Computed values

Within PET-MAD-S 1.6 (machine-learned potential), ordered In0.5Sc0.125Al0.375N (space group Cm) (remark: without LO-TO splitting) is found to have an ω_max(Γ) of 735 1/cm.
gallium arsenide was studied in PBE+SOC (remark: without LO-TO splitting), where its ω_max(Γ) equals 244 1/cm. In experiments on GaAs (F-43m), the highest zone-centre phonon is 269 cm⁻¹ (far-infrared ellipsometry).
Within AM05, HfPN3 (space group Amm2) (remark: without LO-TO splitting) is found to have an ω_max(Γ) of 1101 1/cm.
Within MACE-MPA-0 (machine-learned potential), ordered Ta0.5Nb0.5P (space group Pmm2) (remark: without LO-TO splitting) is found to have an ω_max(Γ) of 252 1/cm.
α-thallium (+1% (0001) biaxial strain) was studied in r2SCAN meta-GGA (remark: doubtful: the k-mesh, or the interpolation on it, may be too coarse; without LO-TO splitting), where its ω_max(Γ) equals 84 1/cm.
WZrN2 (space group P3m1) was studied in SevenNet-0 (machine-learned potential) (remark: without LO-TO splitting), where its ω_max(Γ) equals 714 1/cm.
RuCo3Si8 (space group Cmmm) was studied in PET-OMat-S (machine-learned potential) (remark: without LO-TO splitting), where its ω_max(Γ) equals 347 1/cm.
HfSi2Ge3 (space group P3m1) was studied in PET-OMat-S (machine-learned potential) (remark: without LO-TO splitting), where its ω_max(Γ) equals 360 1/cm.